{"compound": "CaPb2 intermetallic", "space_group": "No. 194", "system": "-2% (0001) biaxial strain", "method": "PBEsol", "V/N [A^3/atom]": 30.3}
{"compound": "Ge3Si3N8", "space_group": "C2", "system": "-3% biaxial strain in the (001) plane", "method": "PBEsol", "V/N [A^3/atom]": 10.0}
{"compound": "BaPbAsI", "space_group": "No. 25", "method": "PET-OMAD-S (machine-learned potential)", "remark": "without LO-TO splitting", "top zone-centre optical mode [cm^-1]": 172}
{"compound": "magnesium cadmium zinc telluride Mg3CdZn2Te6", "space_group": "No. 6", "method": "PBE", "average electron effective mass [m₀]": 0.11}
{"compound": "WPb2 intermetallic", "space_group": "No. 180", "method": "PBE", "V/N [A^3/atom]": 22.8}
{"compound": "H4FePtO4", "space_group": "No. 10", "system": "fixed H4FeNiO4 cell", "method": "rVV10", "DOS spin polarization near EF [%]": -24.96, "largest atomic spin magnetic moment [Bohr magnetons]": 3.365}
{"compound": "Sc6Cr2CN", "space_group": "Fm-3m", "method": "PET-OMat-S (machine-learned potential)", "lowest optical phonon frequency at Γ (imaginary shown as negative) [cm^-1]": -68.66}
{"compound": "Li5Cl4Br", "space_group": "Immm", "system": "+1.2% biaxial strain in the (010) plane", "method": "CHGNet 0.3.0+D3(BJ) (machine-learned potential)", "energy difference ΔE with respect to the unstrained lattice [meV/atom]": 0.880, "mean in-plane stress (negative in compression) [GPa]": 0.650}
{"compound": "hafnium zirconium niobium nitride HfZrNbN3", "space_group": "No. 107", "system": "+1.6% (001) biaxial strain", "method": "PBEsol", "V/N [A^3/atom]": 11.5}
{"compound": "hafnium zirconium tin selenide HfZrSnSe6", "system": "isolated sheet, in-plane εxx = εyy = +4.5%", "method": "PBEsol", "energy difference ΔE with respect to the unstrained lattice [meV/atom]": 36.18, "avg. in-plane σ2D (tension > 0) [N/m]": 2.879}
{"compound": "Ti6AgAu intermetallic", "space_group": "No. 139", "method": "PBE", "cell parameter a [Å]": 5.780, "unit cell dimension c [Å]": 8.161, "density [g/cm^3]": 7.212, "mean nearest-neighbor separation [Å]": 2.888}
{"compound": "Pd2MgNiO4", "space_group": "C2/m", "method": "HSE06", "largest atomic spin magnetic moment [Bohr magnetons]": 0.809}
{"compound": "Sn3N4", "space_group": "P31c", "method": "PBEsol", "remark": "doubtful: the gap is so narrow that the bands may be inverted", "average electron effective mass [m₀]": 0.09}
{"compound": "Cu", "space_group": "Fm-3m", "method": "PBEsol", "bulk modulus K [GPa]": 164, "experiment": "bulk modulus 131 GPa (approximate)"}
{"compound": "ordered NiGe0.25Si0.75", "space_group": "No. 4", "system": "pressure: 8 GPa", "method": "PBEsol", "density of states N(E) averaged over approximately EF ± 0.4 eV [states/eV per atom]": 0.264}
{"compound": "tetragonal BaTiO3", "space_group": "P4mm", "system": "+1.5% biaxial strain in the (100) plane", "method": "PBE", "V/N [A^3/atom]": 13.6, "experiment": "unstrained BaTiO3 (P4mm): volume 12.85 Å³/atom (diffraction)"}
{"compound": "EuIn2As2", "space_group": "P63/mmc", "system": "+2% uniaxial strain along [1-100]", "method": "r²SCAN", "largest atomic spin magnetic moment [Bohr magnetons]": 6.835}
{"compound": "HfSTe", "space_group": "P3m1", "method": "optB88-vdW", "lowest optical phonon frequency at Γ (imaginary shown as negative) [cm^-1]": 76.87}
{"compound": "ordered Sn0.5Si0.5O2", "space_group": "No. 65", "method": "PET-OMat-S+D3(BJ) (machine-learned potential)", "lowest optical phonon frequency at Γ (imaginary shown as negative) [cm^-1]": 118.4}
{"compound": "2H delafossite AuAlO2", "method": "PBEsol", "cell parameter a [Å]": 2.906, "density [g/cm^3]": 9.465, "mean nearest-neighbor separation [Å]": 1.976, "minimum first-shell coordination distance d_min of Al [Å]": 1.928, "distance from Al to its farthest first-shell neighbor [Å]": 1.928}
{"compound": "tungsten trisulphide (WS3)", "space_group": "No. 221", "method": "PBEsol", "density of states N(E) averaged over approximately EF ± 0.2 eV [states/eV per atom]": 0.622, "avg. Fermi velocity vF [10⁵ m/s]": 5.418, "Voigt–Reuss–Hill shear modulus [GPa]": 44.14, "Hill-averaged Young's modulus [GPa]": 116.0, "C11 [GPa]": 238.0, "C12 [GPa]": 37.24}
{"compound": "lead tin selenide Pb4SnSe5", "space_group": "No. 139", "method": "GFN1-xTB (tight binding)", "bulk modulus K [GPa]": 98}
{"compound": "ordered Ge0.75Si0.25O2", "space_group": "No. 71", "method": "GLLB-SC", "average electron effective mass [m₀]": 0.33}
{"compound": "ordered WS0.5Se1.5", "space_group": "No. 164", "system": "pressure: 1.5 GPa", "method": "PBE+D3(BJ)", "V/N [A^3/atom]": 18.7}